{"formula": "zinc blende SiGe", "sg": "F-43m", "case": "biaxially strained by -1.6% in the (110) plane", "xc": "MS2", "atomic volume [Å³ per atom]": 20.9}
{"formula": "layered perovskite Sr2MoO4", "sg": "I4/mmm", "case": "at 12 GPa", "experiment": "Sr2MoO4 (I4/mmm) at ambient pressure: a = 3.918, c = 12.854 Å (powder X-ray diffraction)", "xc": "DFT (PBEsol)", "a [Å]": 3.801, "c lattice constant [Å]": 12.50, "density ρ [g/cc]": 6.165, "mean NN distance [Å]": 2.069, "smallest first-neighbour distance of oxygen [Å]": 1.900, "first-shell O bond distance (max.) [Å]": 2.066}
{"formula": "CuAl2-type CrSb2", "case": "ferromagnetic (001) planes stacked antiferromagnetically", "experiment": "CrSb2 (I4/mcm): saturation moment per atom = 0.4 μB (saturation moment)", "xc": "DFT (PBE)", "magnetic moment [Bohr magnetons per atom]": 0.00}
{"formula": "HfZrCl8", "sg": "P2", "xc": "optB88-vdW", "calculated smallest direct gap [eV]": 3.408}
{"formula": "rock salt NaF", "sg": "Fm-3m", "case": "biaxially strained by +1.5% in the (111) plane", "experiment": "unstrained NaF (Fm-3m): band gap = 11.5 eV", "xc": "DFT (PBE)", "calculated energy gap [eV]": 5.99}
{"formula": "BaSrTi2O6", "sg": "I4mm", "case": "under +3% shear between [001] and [100]", "xc": "DFT (PBE)", "stress in shear [GPa]": 2.314}
{"formula": "YHg", "sg": "Fm-3m", "experiment": "YHg (Pm-3m): volume = 24.96 Å³/atom (diffraction)", "xc": "WC", "atomic volume [Å³ per atom]": 27.9}
{"formula": "SnPbSTe", "sg": "R3m", "case": "at 6 GPa", "xc": "rev-vdW-DF2", "atomic volume [Å³ per atom]": 26.3}